Calculated properties

Crystal & Symmetry & System & experiment & Functional & Remark & Result \\
\hline
(101̄0) Ti₄Al₂CN surface & P3̄m1 & 5.3 Å thick layer & - & DFT (PBE) & - & calculated E_g 0.00 eV \\
Si5CGe4 & R3m & (11-20) surface, 5.6 Å film & - & DFT-LDA & doubtful: it includes the strain energy of another functional's geometry & surface formation energy 1.02 J m⁻² \\
Ir4SiGe3 & R3 & neutral Si-on-Ge antisite, 32-atom cell, from the pure elements & - & r2SCAN meta-GGA & - & E_form -0.92 eV \\
ThCr₂B₆ & Immm & point defect F(B) (site 2 of 2), x_F = 5.56% & - & DFT (PBEsol) & - & D(E) averaged from about 0.4 eV below to about 0.4 eV above E_F 0.462 states/eV per atom \\
AlAs & - & (101̄0)-oriented film, ≈14-Å-thick layer & - & LAK & - & valence band maximum below the vacuum level 5.64 eV \\
(110) B1 PbS surface & - & 12.7 Å thick layer & bulk PbS (Fm-3m): band gap = 0.41 eV (powder, diffuse reflectance) & HSE06 hybrid DFT & - & calculated E_g 1.79 eV \\
V₂W₃ & C2/m & - & - & PET-OMat-S (machine-learned potential) & - & average volume per atom 15.1 Å³ per atom \\
(001) tetragonal BaO₂ surface & I4/mmm & 13.7 Å thick layer & - & r2SCAN meta-GGA & - & calculated minimum direct band gap 2.783 eV \\
KInS₂ & R3̄m & point defect Va(K)×, 28-atom supercell, elemental reference states & - & SevenNet-l3i5+D3(BJ) (machine-learned potential) & - & E_form 2.43 eV \\
In₄GaAs₅ & Cm & point defect Va(In)× (site 3 of 4), supercell size: 30 atoms & - & DFT (PBE) & - & average nearest-neighbor outward relaxation at the defect site -0.306 Å; largest displacement magnitude among host-lattice atoms 0.377 Å \\
Nb₅CN₄ & I4/m & point defect Va(N)×, supercell size: 30 atoms & - & DFT (PBEsol) & - & D(E) averaged from about 0.4 eV below to about 0.4 eV above E_F 0.398 states/eV per atom \\
MgZnBr₄ & P2/m & 2D sheet, 1 layer thick & - & PBE+D3(BJ) & doubtful & electron effective mass m* 0.51 mₑ \\
TaNb₃C₄ & Pm3̄m & point defect Va(Nb)×, supercell size: 32 atoms & - & DFT (PBE) & - & D(E) averaged from about 0.4 eV below to about 0.4 eV above E_F 0.344 states/eV per atom \\
Ag₁₂Sn₃Sb & Pmm2 & point defect Mg(Ag) (site 3 of 8), x_Mg = 8.33% & - & r2SCAN meta-GGA & - & D(E) averaged from about 0.4 eV below to about 0.4 eV above E_F 0.242 states/eV per atom \\
Ti₃Mo₃Al₂C₄ & P3m1 & point defect Sn(Al) (next to 6 Al and 6 Mo), x_Sn = 25% & - & DFT-LDA & - & D(E) averaged from about 0.4 eV below to about 0.4 eV above E_F 0.461 states/eV per atom \\
Hf₂NbN₃ & Immm & - & - & DFT (PBEsol) & - & D(E) averaged from about 0.4 eV below to about 0.4 eV above E_F 0.326 states/eV per atom \\
CoCuSi₄ & R3̄m & point defect Coᵢ×, 24-atom supercell, elemental reference states & - & DFT (PBE) & - & E_form -0.51 eV \\
LuSi₂TaO₈ & I4̄ & point defect Va(O)× (site 1 of 2), 24-atom supercell, elemental reference states & - & RPBE & doubtful: it includes the strain energy of another functional's geometry & E_form 5.02 eV \\
KHg₂ & Imma & point defect Va(Hg)×, supercell size: 24 atoms & - & DFT (PBEsol) & - & D(E) averaged from about 0.4 eV below to about 0.4 eV above E_F 0.447 states/eV per atom \\
SrLaBi & I4/mmm & - & - & PET-MAD-S 1.6 (machine-learned potential) & - & c44 24.14 GPa; VRH Poisson's ratio 0.240; polycrystalline longitudinal sound velocity 3.081 km s⁻¹; speed of sound (shear waves, polycrystal) 1.803 km s⁻¹; Debye temperature Θ_D from the average sound velocity 179.8 K \\
CdHgZnTe₃ & P3m1 & point defect Va(Hg)×, supercell size: 24 atoms & - & DFT (PBE) & doubtful & total spin magnetic moment of the cell 0.000 μ_B \\
(100) LaCuSb₂ surface & P4/nmm & 6.5 Å thick layer & - & PBE+D3 & - & D(E) averaged from about 0.2 eV below to about 0.2 eV above E_F 0.462 states/eV per atom \\
(010) MgCd₂ZnS₄ surface & Cm & 6.0 Å thick layer & - & PBEsol+D3 & - & CBM depth below vacuum 3.54 eV \\
(100) CsO₃Cl surface & Pmn2₁ & 9.8 Å thick layer & - & HSE06@PBE & - & CBM depth below vacuum 0.84 eV \\